Task: estimate the GW (G0W0@PBE) result for MgGeN2 [P3m1, #156].
Answer: calculated smallest direct gap 1.300 eV
In the lab, MgGeN2 (Pna21) shows a band gap of 4.28 eV (film, optical transmittance).

Q: What does DFT-PBE give for Zr3Si3N8 [P-6, #174] (-0.8% biaxial strain in the (0001) plane)?
A: The energy relative to the unstrained cell is 1.785 meV/atom and the mean in-plane stress, positive in tension is -2.172 GPa.

Q: What does GFN1-xTB (tight binding) give for Ga5P2As3 [R3m] (-4.5% biaxial strain in the (0001) plane)?
A: The energy relative to the unstrained cell is 43.84 meV/atom and the mean in-plane stress, positive in tension is -7.241 GPa.

Q: What does DFT-PBE give for V6GaPb [Pm-3, #200]?
A: The lattice constant a is 4.921 Å, the density is 8.116 g/cm³ and the mean distance to the nearest neighbour is 2.418 Å.

Task: estimate the DFT-PBEsol result for LaCrGe2 [Cmcm, #63] (+3.38% shear strain between [100] and [001]).
Answer: density of states within about 0.2 eV of the Fermi level 0.639 states/eV per atom, spin polarisation near the Fermi level -13.53 %, largest spin moment on one atom 2.708 μB, energy relative to the unstrained cell 1.409 meV/atom and shear stress 0.599 GPa

Q: What does DFT-PBE give for InBSF4 [F-43m, #216] (remark: doubtful; without LO-TO splitting)?
A: The top optical phonon is 1008 cm-1.

Q: What does PBE0@PBE give for wurtzite AlAs (on the lattice of GaAs)?
A: The calculated band gap is 3.01 eV.
In the lab, unstrained AlAs (F-43m) shows a band gap of 2.16 eV.

Q: What does DFT-PBE give for TiTaMo4 [P2/m, #10] (+0.75% biaxial strain in the (001) plane)?
A: The density of states within about 0.2 eV of the Fermi level is 0.802 states/eV per atom, the energy relative to the unstrained cell is 1.616 meV/atom and the mean in-plane stress, positive in tension is 2.327 GPa.

Task: estimate the DFT-r2SCAN result for GeSi5N8 [I-4] (+4.5% biaxial strain in the (100) plane, other dimensions held).
Answer: lowest optical phonon at the zone centre (negative if imaginary) 228.8 cm⁻¹, mean electronic relative permittivity 4.759 and long-wavelength refractive index (mean over directions) 2.182

Task: estimate the PET-OMat-S (machine-learned potential) result for ZnInAlO4 [Imma, #74] (-4.5% uniaxial strain along [010]).
Answer: energy relative to the unstrained cell 14.67 meV/atom and uniaxial stress, positive in tension -9.187 GPa

Task: estimate the DFT-PBE result for FeCo9 [Amm2, #38] (at 1.5 GPa).
Answer: density of states within about 0.2 eV of the Fermi level 0.928 states/eV per atom, spin polarisation near the Fermi level -65.12 % and largest spin moment on one atom 2.489 μB

Task: estimate the DFT (LDA) result for MoMn [Cmmm, #65] (-1% uniaxial strain along [100]).
Answer: net moment 0.62 μB/atom

Q: What does DFT (LDA) give for GaVC2 [P3m1, #156]?
A: The calculated smallest direct gap is 1.187 eV.

Q: What does DFT-PBEsol give for RbRu2O6 [Fd-3m, #227]?
A: The density is 5.040 g/cm³, the mean distance to the nearest neighbour is 2.027 Å, the lattice constant a is 10.04 Å and the mean distance from the Ru site to its 6 nearest neighbours is 1.893 Å.

Q: What does DFT-r2SCAN give for WGeO4 [Pnna, #52] (-1% biaxial strain in the (010) plane)?
A: The longest distance from W to its first shell of neighbours is 2.052 Å and the strain normal to the (010) plane is 0.420 %.

Q: What does SevenNet-0 (machine-learned potential) give for InTe [Fm-3m, #225] (-0.5% biaxial strain in the (001) plane)?
A: The volume is 31.1 Å³/atom.
In the lab, unstrained InTe (Fm-3m) shows a volume of 29.22 Å³/atom (diffraction).

Q: What does DFT-r2SCAN give for Ba2Bi2O5 [P2_1/c, #14]?
A: The shortest distance from Bi to its first shell of neighbours is 2.071 Å and the longest distance from Bi to its first shell of neighbours is 2.447 Å.

Q: What does DFT (LDA) give for TaSiGe2 [P-4m2, #115]?
A: The energy of formation is 0.71 eV/atom.

Q: What does DFT-r2SCAN give for SrZrV2O8 [C2/m, #12]?
A: The largest spin moment on one atom is 0.000 μB.

Task: estimate the PET-OMat-S+D3(BJ) (machine-learned potential) result for WMoSe4 [P-6m2, #187] (remark: without LO-TO splitting).
Answer: top optical phonon 347 cm-1

Task: estimate the DFT-r2SCAN result for AlIn3O6 [R32, #155] (R3 order with 38% unlike pairs).
Answer: volume 11.6 Å³/atom

Q: What does GLLB-SC give for GeSi2O6 [C222, #21] (+1% uniaxial strain along [001], other dimensions held)?
A: The mean electron mass is 0.60 m_e.

Q: What does DFT-PBE give for YScInN3 [P3m1, #156] (remark: without LO-TO splitting)?
A: The top optical phonon is 573 cm-1.

Q: What does PET-MAD-S 1.6 (machine-learned potential) give for Zr2CN [R-3m, #166]?
A: The volume is 12.6 Å³/atom.